## monoclinic CuC₅N₃H₄S [P2₁], P = 4 GPa
r²SCAN+rVV10 results
computed E_g^dir: 1.383 eV

## ZrSnS4 [P-3m1]
LDA (VWN) results
computed E_g^dir: 1.396 eV

## monoclinic ordered Sn₀.₅Ge₀.₅N [P2₁/c]
DFT (PBE) results
computed E_g^dir: 1.557 eV

## monoclinic HfZrGe₂O₈ [P2]
DFT (PBEsol) results
computed E_g^dir: 3.361 eV

## monoclinic In₂GeSiO₇ [Cm], ε_biax = +3.6% in the (001) plane, all other strains zero
HSE06@PBE results
computed E_g^dir: 3.582 eV

## BaSrZr2O6 [Fm-3m], at 8 GPa
vdW-DF results
computed E_g^dir: 3.420 eV

## beta-silicon nitride [P6₃/m], (10-10) in-plane biaxial strain of -0.8%
r2SCAN meta-GGA results
computed E_g^dir: 5.307 eV
expt.: unstrained Si3N4 (γ, spinel, Fd-3m): band gap 5.05 eV

## ordered MoS₁.₅Se₀.₅, two-dimensional structure
HSE06@PBE results
computed E_g^dir: 2.142 eV

## orthorhombic Hf₂SnGeO₈ [Cmmm], (001) in-plane biaxial strain of +1%
DFT (PBEsol) results
computed E_g^dir: 1.884 eV

## CdZnSe2 [P3m1]
r2SCAN meta-GGA results
computed E_g^dir: 1.228 eV
expt.: CdZnSe2 (alloy, F-43m): band gap 2.1 eV (experimental value quoted from Adachi's 2009 compilation)

## hexagonal ordered W₀.₂₅Mo₀.₇₅Te₂ [P-6m2], [0001] axis strained by +3%, remaining dimensions unchanged
HSE06@PBE results
computed E_g^dir: 1.496 eV

## monoclinic InTeI [P2₁/c]
HSE06@PBE results
computed E_g^dir: 1.812 eV

## Sr2ZrTiO6 [P4/mmm]
SCAN results
computed E_g^dir: 2.584 eV

## In4GaAlN6 [P3m1], -1% uniaxial strain along [11-20]
HSE06@PBE results
computed E_g^dir: 1.317 eV

## Ag4Br3Cl [Pm-3m]
DFT (PBE) results
computed E_g^dir: 2.583 eV

## Bi2Te3 [R-3m], -2.25% biaxial strain in the (0001) plane, other dimensions held
PBE+D3(BJ) results
computed E_g^dir: 0.274 eV
expt.: unstrained Bi2Te3 (R-3m): smallest direct gap 0.18 eV